Simulation summary

* tetragonal In3PAs2 (I-4m2, no. 119): r²SCAN mean atomic volume 27.6 Å^3/atom
* orthorhombic RbAgB2F8 (Amm2, no. 38): r²SCAN mean atomic volume 15.7 Å^3/atom
* cubic ordered SrZr0.5Ti0.5O3 (Fm-3m, no. 225): GGA-PBEsol mean atomic volume 12.9 Å^3/atom
* monoclinic TiGeN2O (Cc, no. 9): MACE-MPA-0+D3(BJ) (machine-learned potential) mean atomic volume 15.1 Å^3/atom
* rhombohedral ordered Si0.125Ge0.875 (R3, no. 146): PET-OMAD-S (machine-learned potential) mean atomic volume 20.4 Å^3/atom
* tetragonal TiNbO4 (I-4m2, no. 119): r²SCAN mean atomic volume 12.4 Å^3/atom
* In2PSb (P-4m2): GGA-PBEsol mean atomic volume 29.8 Å^3/atom
* W3Mo (Cmmm): r2SCAN+SOC mean atomic volume 15.9 Å^3/atom
* orthorhombic ordered Ga0.5Al0.5P (Pmc21, no. 26): PET-OMat-S (machine-learned potential) mean atomic volume 20.9 Å^3/atom
* beta-NaFeO2-type LiGaS2: PET-OMat-S (machine-learned potential) mean atomic volume 20.5 Å^3/atom; vs experiment: volume = 19.90 Å³/atom (diffraction)
* cubic Cr6Cu2CN (Fm-3m, no. 225): GGA-PBE mean atomic volume 11.0 Å^3/atom
* orthorhombic ordered Hf0.5Zr0.5O2 (Pmmn, no. 59): GGA-PBEsol mean atomic volume 10.9 Å^3/atom
* orthorhombic Pd3Au2Ag (Amm2, no. 38): EAM (force field) mean atomic volume 15.8 Å^3/atom
* tetragonal RuRh2PtAl4 (P4mm, no. 99): PET-OMat-S (machine-learned potential) mean atomic volume 13.8 Å^3/atom
* ZnCd4Se5 (Cm): TPSS mean atomic volume 28.3 Å^3/atom
* rhombohedral BaNi2Bi2O8 (R-3, no. 148): MACE-MPA-0 (machine-learned potential) (remark: doubtful: it relaxed to a cell whose proportions differ from the given one's by over 8%) mean atomic volume 16.0 Å^3/atom
* In3GaN4 (P-43m): GGA-PBEsol mean atomic volume 14.4 Å^3/atom
* monoclinic B12P6As3BiSb2 (Pm, no. 6): GGA-PBEsol mean atomic volume 13.6 Å^3/atom
* monoclinic Bi3SbTe6 (Pm, no. 6): PBE+D3(BJ) mean atomic volume 33.1 Å^3/atom
* SrGa4 (I4/mmm): PET-OMat-S (machine-learned potential) mean atomic volume 21.9 Å^3/atom; vs experiment: volume = 21.22 Å³/atom (120 K, diffraction)
* monoclinic ordered Sn0.25Ge0.5Si0.25O2 (Pm, no. 6): rigid-ion Morse (force field) mean atomic volume 9.7 Å^3/atom
* rhombohedral YTeF (R-3m, no. 166): GGA-PBEsol mean atomic volume 23.6 Å^3/atom
* tetragonal ordered ZnS0.8Te0.2 (I-4m2, no. 119): r²SCAN mean atomic volume 21.2 Å^3/atom
* CrIrCoPb (F-43m): GGA-PBE mean atomic volume 15.6 Å^3/atom